DFT results

[RPBE] pyrochlore Cd2Nb2O7, compare: mixture: RPBE equilibrium volume = 13.47 Å3/atom, E_form (GGA-RPBE) = -1.961 eV per atom; vs lab value: volume = 12.67 Å³/atom (diffraction)
[r2SCAN] Sr2AgScO4 (space group P4/mmm): hydrogenic donor ionization energy ED = 67.9 meV, donor Bohr radius = 4.9 Å, static dielectric constant for point-charge screening = 24.5
[HSE06] As1 Cu1 Ga2 S2 (space group I-4m2): HSE06 hole complexity factor = 1.2, smallest eigenvalue of the HSE06 hole effective mass tensor = 0.62 m_0, maximum effective mass of holes over all directions with the HSE06 hybrid functional = 0.78 m_0, smallest HSE06 direct gap between the top two valence bands near the band edge = 0.03 eV, assured Nv*K* for holes (HSE06) = 1.2, assured DOS mass md* for holes from HSE06 = 0.77 m_0
[r2SCAN] Ga2 Mn6 N1 (space group Fm-3m): bulk modulus = 77 GPa